Calculations on ordered Sr0.5Ba0.5NbO3 (space group Fm-3m, no. 225) with MACE-MPA-0 (machine-learned potential) yield an energy of formation of -2.9 eV/atom.
With PET-MAD-S 1.6 (machine-learned potential), we obtain for o-hafnium dioxide (space group Pca2_1, no. 29) (+2% uniaxial strain parallel to [100]) a volume of 11 Å³/atom. Experiment gives unstrained HfO2 (P21/c) a volume of 11.53 Å³/atom (diffraction).
Calculations on Y2Sc2AlN5 (space group Cm, no. 8) with DFT (PBEsol) yield a hole mass (harmonic mean over directions) of 0.553 m_e.
Calculations on Zr3Ge3N8 (space group R-3m, no. 166) with DFT (r2SCAN) yield a volume of 12 Å³/atom.
With DFT (PBEsol), we obtain for cubic barium titanium oxide an energy relative to the P4mm structure of 4.16 meV/atom.
Calculations on Sn3Ge2Si (space group Cm, no. 8) (-1.2% uniaxial strain parallel to [100]) with DFT (r2SCAN) yield a lattice constant a of 14.06 Å, a lattice constant b of 4.296 Å, a lattice constant c of 6.103 Å, a density of 5.251 g/cm³, a mean distance to the nearest neighbour of 2.529 Å and a shortest distance from Si to its first shell of neighbours of 2.393 Å.
Calculations on ordered Sr0.5Ca0.5TiO3 (space group Fm-3m, no. 225) with DFT (r2SCAN) yield a mean electron mass of 0.59 m_e.
Calculations on baddeleyite-type titania (8 GPa) with PET-MAD-S 1.6 (machine-learned potential) yield a volume of 9 Å³/atom. Experimentally, TiO2 (P21/c) at ambient pressure has a volume of 8.68 Å³/atom (diffraction).
Calculations on PdRu3Si4 (space group Amm2) with DFT-LDA yield a density of states within about 0.2 eV of the Fermi level of 0.473 states/eV per atom.
Calculations on Ti3MoSi4 (space group Pmmm, no. 47) with DFT (PBEsol) yield a bulk modulus of 158 GPa.
With DFT (PBEsol), we obtain for Pb2ZrSnO6 (space group Pmm2) a hole mass (harmonic mean over directions) of 0.629 m_e.
With vdW-DF-cx, we obtain for TaWSSe3 (space group P3m1, no. 156) (-2% uniaxial strain parallel to [11-20]) a calculated band gap of 0.0 eV.
With DFT-LDA, we obtain for HfNbV2O8 (space group P2/m) an energy of formation of -3.1 eV/atom.
Calculations on WReS2Se2 (space group P-6m2, no. 187) with DFT-LDA (remark: doubtful: it includes the strain energy of another functional's geometry) yield an energy of formation of -0.5 eV/atom.
With DFT (PBEsol), we obtain for MgLu (space group Pm-3m) (on the lattice of MgLa) a mean distance to the nearest neighbour of 3.385 Å and a mean distance from the Lu site to its 8 nearest neighbours of 3.385 Å.
Calculations on dicalcium stannate (space group Pbam, no. 55) with BLYP yield a mean electron mass of 0.38 m_e.
With DFT-LDA, we obtain for WSSe (space group P-3m1, no. 164) (+1% uniaxial strain parallel to [11-20]) a calculated smallest direct gap of 1.644 eV. In experiments on WSSe (alloy, P63/mmc), the optical gap is 1.77 eV (1 layer, micro-photoluminescence peak).
With HSE06@PBE, we obtain for GaAl3As4 (space group Amm2) (-2.4% biaxial strain in the (100) plane) a calculated smallest direct gap of 1.653 eV. When unstrained Ga0.25Al0.75As (alloy, F-43m) is measured, the smallest direct gap is 2.42 eV (300 K, Schottky barrier photoresponse).
With DFT (PBE), we obtain for alpha-cristobalite SiO2 (space group P41212) (-2% uniaxial strain along [110]) a lowest optical phonon at the zone centre (negative if imaginary) of 35.39 cm⁻¹, a mean electronic relative permittivity of 2.245 and a long-wavelength refractive index (mean over directions) of 1.498. In experiments on unstrained SiO2 (P41212), the electronic permittivity is 2.2 (along c). In experiments on unstrained SiO2 (α-cristobalite, P41212), the refractive index is 1.484 (at 589.2 nm).
With PET-OMat-S (machine-learned potential), we obtain for TiW4 (space group Fmmm) (-0.8% biaxial strain in the (001) plane) an energy relative to the unstrained cell of 2.628 meV/atom and a mean in-plane stress, positive in tension of -3.337 GPa.
Calculations on Ru2Co3Ni3 (space group P-4m2, no. 115) (same cell size and shape as Fe2Co3Ni3) with DFT (PBE) yield a net moment of 0.8 μB/atom.
Calculations on zirconium oxide (space group P4_2/nmc, no. 137) (+2% uniaxial strain parallel to [100]) with HSE06@PBE yield a calculated band gap of 6.0 eV. When unstrained ZrO2 (tetragonal, P42/nmc) is measured, the band gap is 5.8 eV.
With DFT (r2SCAN), we obtain for O3-NaRuO2 (-4.5% uniaxial strain parallel to [0001]) a calculated band gap of 0.0 eV.
Calculations on Hg2MgZn3Se6 (space group Cm) with DFT (PBE) yield a mean electron mass of 0.06 m_e.
With GFN1-xTB (tight binding), we obtain for ordered PbS0.2Se0.2Te0.6 (space group I4mm, no. 107) a lowest optical phonon at the zone centre (negative if imaginary) of -176.4 cm⁻¹.
With GW (G0W0 from PBE), we obtain for tetragonal lead titanium oxide (space group P4mm, no. 99) (+1.6% (110) biaxial strain) a calculated band gap of 3.6 eV.
With DFT-LDA, we obtain for ordered CdS0.25Se0.75 (space group P4/mmm, no. 123) (remark: doubtful) a density of states within about 0.2 eV of the Fermi level of 0.179 states/eV per atom.
Calculations on Nb2AgCu (space group P4mm, no. 99) with revTPSS (remark: doubtful: it includes the strain energy of another functional's geometry) yield an energy of formation of 0.2 eV/atom.
Calculations on alpha-anhydrous zinc sulfate (-0.8% uniaxial strain parallel to [010]) with DFT (PBEsol) yield an energy relative to the unstrained cell of 0.303 meV/atom and a uniaxial stress, positive in tension of -0.677 GPa.
With DFT-LDA, we obtain for zinc-blende SiGe (space group F-43m) (-2% uniaxial strain along [111]) (remark: without LO-TO splitting) a top optical phonon of 427 cm-1. Measurements on Si0.5Ge0.5 (diamond-type random alloy, Fd-3m) find a highest zone-centre phonon of 490 cm⁻¹ (film, 300 K, Raman scattering).
With DFT (PBEsol), we obtain for Ti2MoN3 (space group I4/mmm, no. 139) (16 GPa) a lattice constant a of 2.951 Å, a lattice constant c of 12.51 Å, a density of 7.124 g/cm³, a mean distance to the nearest neighbour of 2.065 Å, a shortest distance from N to its first shell of neighbours of 2.058 Å and a longest distance from N to its first shell of neighbours of 2.128 Å.
With HSE06@PBE, we obtain for a nanosheet of ordered Zr0.25Hf0.75S2 an electron affinity of 4.8 eV.